Simulation summary

compound  symmetry  system  method  remark  result  observed
GaAlN2  P3m1  (10-10) surface  HSE06, as a correction to r2SCAN+rVV10  -  ionization energy (HSE06) 6.48 eV; EA (HSE06) 2.23 eV  -
KMg3Al8  P3m1, No. 156  -  r2SCAN  -  enthalpy of formation 0.07 eV atom⁻¹  -
Pr2CuGa3(20-21)  P6/mmm, No. 191  -  r2SCAN  -  surface energy γ 1.06 J/m²  -
Sc32AlSb31  Im-3m  -  r2SCAN  the magnetic order is undecided  magnetization M 0.14 μB/atom  -
Y3Ni19B10  C2/m  -  r2SCAN  -  magnetization M 0.00 μB/atom  -
Ga3O3(PO4)  R3m, No. 160  carriers: holes  HSE06 with spin-orbit coupling where it matters, averaged at 300 K, over all directions  -  ⟨m_h*⟩ (HSE06) 2.95 m0  -
SnV2O6  P-31m, No. 162  -  r2SCAN+rVV10  -  atomic volume 10.3 Å³ per atom  -
GeSCl2  Pnna  -  r2SCAN+rVV10  -  bulk elastic modulus 7 GPa  -
Sc3GeTe2  Immm, No. 71  -  r2SCAN+rVV10  -  bulk elastic modulus 72 GPa  -
Pt2Te  P6_3/mmc, No. 194  F_{i}  r2SCAN  sensitive to the k-mesh, with the framework broken  E_b of one added F atom 0.90 eV  -
B1 niobium carbide  -  -  r2SCAN, quasi-harmonic to first order  -  average linear CTE at 300 K (r2SCAN) 6.7 ppm/K; r2SCAN average linear TEC in the range 300–1000 K 7.9 ppm/K; mode-averaged Grüneisen parameter at 300 K calculated with the r²SCAN functional 2.21; (∂P/∂T)_V at 300 K (r2SCAN) 6.16 MPa/K  linear thermal expansion coefficient = 7.21 10⁻⁶/K (as a mean over that range, from 296 to 1,273 K, by optical dilatometry, on a dense, pure sample)
Ti8O9(1 1 0)  C2/m, No. 12  -  r2SCAN  -  surface energy γ 1.13 J/m²  -
MnP-type nickel monosilicide  -  Cl_{i}  r2SCAN  with the framework broken  E_b of one added Cl atom -4.67 eV  -
CdZn2S3  Cc, No. 9  -  r2SCAN+rVV10  -  atomic volume 21.1 Å³ per atom  -
ε-NiIn(0001)  P6/mmm, No. 191  no spin  r2SCAN  -  surface energy γ 1.24 J/m²  -
Mo5C2  C2/c, No. 15  dilute-limit Zn incorporation  r2SCAN  -  zinc heat of solution 1.04 eV; zinc solution energy E_sol at saturation 1.14 eV; volume change per Zn solute atom -0.5 Å^3  -
La2InSi2  Pbam  -  r2SCAN+rVV10  -  elongation of the equilibrium crystal habit 1.21; particle flatness (Wulff model) 1.136; relative area of the most exposed facet family in the Wulff construction 22 %; weighted surface energy γ̄ (Wulff shape) 1.04 J/m²; energy of formation of a 5 nm nanocrystal -0.572 eV atom⁻¹; Wulff shape sphericity Ψ 0.94  -
Y2Pd4Zn3  Cmce  (150) surface  r2SCAN  -  surface energy γ 1.35 J/m²  -
ordered Ga2GeSe0.125S0.875(1 1 4)  I-4, No. 82  -  r2SCAN  -  surface energy γ 0.72 J/m²  -
PbZrO4  I4_1/a, No. 88  -  HSE06  -  calculated band gap 2.94 eV  -
Nd3Mg4Ga4(1 0 0)  Immm, No. 71  -  r2SCAN  -  H2 adsorption energy ΔE_ads in the molecular state from r2SCAN -0.17 eV  -
V40C16Cl  P1, No. 1  no spin  r2SCAN  -  crystal density 6.21 g/cm³; atomization energy per atom 5.85 eV atom⁻¹; D(E_F) 0.558 per eV per atom  -
perfluoropentacene (C22F14)  C2/m, No. 12  -  r2SCAN+rVV10  -  enthalpy of formation -0.58 eV atom⁻¹  -
Mg7CdTa16O48  Fmmm  (113) surface  r2SCAN  -  surface energy γ 1.49 J/m²  -
cubic zirconium(IV) nitride  -  -  HSE06  -  magnetization M 0.00 μB/atom  -
K4SiSe4  P4_2/nmc, No. 137  -  r2SCAN+rVV10  -  enthalpy of formation -1.25 eV atom⁻¹  -
Ti3BeP2  Pnma, No. 62  -  r2SCAN  -  enthalpy of formation -1.08 eV atom⁻¹  -
RuIr3O8(0 0 1)  Immm, No. 71  -  r2SCAN  -  surface energy γ 1.65 J/m²  -
Ac2O3  Ia-3  -  r2SCAN  -  crystal density 8.09 g/cm³; decomposition energy (negative if stable) 13 meV per atom; atomization energy per atom 6.69 eV atom⁻¹  Ac2O3 (hexagonal, P-3m1): density = 9.19 g/cm³ (293 K)
corundum (alumina)  -  -  HSE06  -  calculated direct band gap 8.16 eV; crystal density 4.00 g/cm³; decomposition energy (negative if stable) -342 meV per atom  band gap = 8.8 eV, density = 3.9 g/cm³ (Dupont fibre)
tetrapalladium sulfide (Pd4S)  P-42_1c, No. 114  -  r2SCAN+rVV10  -  bulk elastic modulus 169 GPa  -
MnCr2Se4(2 0 -1)  C2/m, No. 12  -  r2SCAN+rVV10  -  depth of the conduction band minimum below the vacuum level in semilocal DFT 4.60 eV; ionisation energy I at the semilocal level 5.21 eV  -